cubic MgHf₃C in Pm3̄m, No. 221 | PBEsol | electron-phonon resistivity at 300 K: 28.6 μΩ·cm
rhombohedral K₂RbBiF₆ in R3, No. 146, under biaxial strain of +3% in the (112̄0) plane | HSE06+BSE | lowest direct exciton binding energy: 2.086 eV | first bright exciton energy EX: 4.191 eV | n(589 nm) with excitonic effects: 1.607
tetragonal BaInAlTe₄ in P4/nbm, No. 125 | DD-r2SCANH | theoretical band gap: 2.04 eV
tetragonal Be₂SSe in P4̄m2, No. 115, +1.6% axial strain along [110] at fixed cross-section | HSE06 | theoretical min. direct gap: 3.629 eV
wurtzite BP in P63mc, +2% uniaxial strain along [11-20] | PBEsol (remark: without LO-TO splitting) | highest phonon wavenumber at q = 0 (without LO–TO splitting): 799 1/cm; vs measured: unstrained BP (zinc blende, F-43m): highest zone-centre phonon 794 cm⁻¹ (300 K, Raman scattering)
rhombohedral Ca₂HgI₄ in R3̄m, No. 166 | rVV10 | minimum optical phonon frequency ω_min at the Γ point (imaginary modes negative): 18.91 1/cm
tetragonal Zn₂NiCu in P4/mmm, No. 123 | PET-OMat-S (machine-learned potential) | average volume per atom: 12.5 Å3/atom
rhombohedral Sn₂GeSi₇ in R3m, No. 160 | r2SCAN+SOC (remark: doubtful: it includes the strain energy of another functional's geometry) | E_form: 0.12 eV per atom
YAgTe2 in P2/m | LDA | effective mass of electrons: 0.24 m_0
tetragonal Lu₆Pb₃O₂ in I4/mmm, No. 139 | PBEsol | E_form: -1.36 eV per atom
tetragonal VMo₂W₃ in P4/mmm, No. 123 | AM05 | theoretical band gap: 0.00 eV
tetragonal TiVGe in I4/mmm, No. 139 | r²SCAN | mass density: 6.338 g/cm³ | mean nearest-neighbour distance: 2.581 Å | unit cell dimension a: 3.592 Å | c lattice constant: 13.93 Å | minimum distance from V to any other atom: 2.540 Å
NaCaHgSb in F-43m | HSE06 | theoretical min. direct gap: 0.681 eV
tetra-auricupride (AuCu), [100] axis strained uniaxially by +2% | HSE06 (remark: without LO-TO splitting) | highest phonon wavenumber at q = 0 (without LO–TO splitting): 183 1/cm
tetragonal In₂Al₃PAs₄ in I4̄m2, No. 119 | CAM-B3LYP | theoretical min. direct gap: 4.314 eV
cubic WFe₂ in Fd3̄m, No. 227 | SevenNet-l3i5 (machine-learned potential) | minimum optical phonon frequency ω_min at the Γ point (imaginary modes negative): 82.22 1/cm
cubic Ti₆PtSn in Pm3̄, No. 200 | r²SCAN | average volume per atom: 16.8 Å3/atom
rhombohedral Ga₂Sc₂AlN₅ in R3m, No. 160, 6 GPa | PBEsol | εs: 41.3
LiBO2 in I-42d | SOGGA | average volume per atom: 7.1 Å3/atom; vs measured: LiBO2 (P21/c): volume 9.26 Å³/atom (diffraction)
wurtz-stannite AgCd₂GaSe₄ | PBEsol | minimum optical phonon frequency ω_min at the Γ point (imaginary modes negative): 30.11 1/cm
orthorhombic gallium niobate in P2₁2₁2, No. 18 | PBEsol | polycrystalline transverse sound velocity: 2.921 km s⁻¹ | Debye characteristic temperature from elastic data: 444.9 K
Mg5S3Se2 in Cm, +1.2% biaxial strain in the (001) plane | PBEsol | εs: 7.0
cubic Ba₂GaTaO₆ in Fm3̄m, No. 225 | r²SCAN | εs: 28.1
tetragonal VFe₂Ni in P4/mmm, No. 123, 2.5 GPa | r²SCAN (remark: doubtful) | electronic DOS in a window of about ±0.2 eV centered on the Fermi energy: 0.520 states/eV per atom | average Fermi velocity: 3.558 10⁵ m/s | degree of spin polarisation around EF: -88.33 % | max. atomic spin moment ms: 2.411 μ_B